First-principles data

PET-OMat-S (machine-learned potential) gives orthorhombic CuHfTiSb$_{3}$ [Pmm2] (remark: without LO-TO splitting) an ω$_{max}$(Γ) of 222 cm⁻¹.
DFT-PBE predicts that orthorhombic barium iodide [Pnma] (+1.5% uniaxial strain along [100]) (remark: without LO-TO splitting) has an ω$_{max}$(Γ) of 98 cm⁻¹.
DFT (LDA) gives hexagonal In$_{2}$TeSe [P-6m2] (remark: without LO-TO splitting) an ω$_{max}$(Γ) of 218 cm⁻¹.
PET-OMAD-S+D3(BJ) (machine-learned potential) predicts that monoclinic HfGeSiN$_{4}$ [Pm] (remark: without LO-TO splitting) has an ω$_{max}$(Γ) of 992 cm⁻¹.
DFT (LDA) predicts that B2 YRh (at 8 GPa) (remark: without LO-TO splitting) has an ω$_{max}$(Γ) of 166 cm⁻¹.
SevenNet-0 (machine-learned potential) gives Ga3PAs2 [P3m1] (+0.75% biaxial strain in the (0001) plane) (remark: without LO-TO splitting) an ω$_{max}$(Γ) of 339 cm⁻¹.
PET-MAD-S 1.6 (machine-learned potential) predicts that SnGeO4 [P21/c] (+0.8% biaxial strain in the (001) plane) (remark: without LO-TO splitting) has an ω$_{max}$(Γ) of 716 cm⁻¹.
PET-OMat-S (machine-learned potential) gives trigonal InGa$_{2}$BSb$_{4}$ [P3m1] (remark: without LO-TO splitting) an ω$_{max}$(Γ) of 494 cm⁻¹.
rigid-ion Morse (force field) predicts that SnGe2SiO8 [Imm2] (remark: without LO-TO splitting) has an ω$_{max}$(Γ) of 998 cm⁻¹.
MACE-MPA-0 (machine-learned potential) predicts that tetragonal Pb$_{2}$NbTiO$_{6}$ [P4mm] (remark: without LO-TO splitting) has an ω$_{max}$(Γ) of 601 cm⁻¹.
MACE-MPA-0 (machine-learned potential) predicts that hexagonal TaSiC$_{2}$ [P6$_{3}$mc] (remark: without LO-TO splitting) has an ω$_{max}$(Γ) of 621 cm⁻¹.
PBE+rVV10L gives cubic CSiO$_{4}$ [F-43m] (remark: without LO-TO splitting) an ω$_{max}$(Γ) of 1291 cm⁻¹.
SevenNet-0 (machine-learned potential) gives orthorhombic In$_{2}$GaN$_{3}$ [Imm2] (remark: without LO-TO splitting) an ω$_{max}$(Γ) of 558 cm⁻¹.
PET-OMAD-S (machine-learned potential) gives orthorhombic Cu$_{6}$AlGa [Pmm2] (remark: without LO-TO splitting) an ω$_{max}$(Γ) of 296 cm⁻¹.
DFT-r2SCAN gives anti-CdCl2-type caesium oxide [R-3m] (+2.4% biaxial strain in the (0001) plane) (remark: without LO-TO splitting) an ω$_{max}$(Γ) of 262 cm⁻¹.
DFT-PBE gives Cs2HfI6 [Fm-3m] (remark: without LO-TO splitting) an ω$_{max}$(Γ) of 144 cm⁻¹.
DFT-PBEsol gives MnP-type platinum monogermanide (remark: without LO-TO splitting) an ω$_{max}$(Γ) of 252 cm⁻¹.
DFT-PBEsol gives cubic Ba$_{2}$TiSnO$_{6}$ [Fm-3m] (remark: without LO-TO splitting) an ω$_{max}$(Γ) of 739 cm⁻¹.
DFT-PBEsol gives trigonal MgZn$_{3}$S$_{4}$ [P3m1] (remark: without LO-TO splitting) an ω$_{max}$(Γ) of 389 cm⁻¹.
PBE+D3(BJ) predicts that 1T-titanium diselenide (+1.5% biaxial strain in the (0001) plane) (remark: without LO-TO splitting) has an ω$_{max}$(Γ) of 302 cm⁻¹.
CHGNet 0.3.0 (machine-learned potential) predicts that half-Heusler MgNiBi [F-43m] (at 3 GPa) (remark: without LO-TO splitting) has an ω$_{max}$(Γ) of 172 cm⁻¹.
DFT-PBEsol gives a sheet of MgBr2 (remark: without LO-TO splitting) an ω$_{max}$(Γ) of 337 cm⁻¹.
DFT (LDA) gives trigonal SiGe [P-3m1] (+4.5% biaxial strain in the (0001) plane) (remark: without LO-TO splitting) an ω$_{max}$(Γ) of 434 cm⁻¹. Measurements on Si0.5Ge0.5 (diamond-type random alloy, Fd-3m) find a highest zone-centre phonon of 490 cm⁻¹ (film, 300 K, Raman scattering).
SevenNet-0 (machine-learned potential) gives monoclinic Mg$_{3}$CdZn$_{2}$O$_{6}$ [Cm] (remark: without LO-TO splitting) an ω$_{max}$(Γ) of 558 cm⁻¹.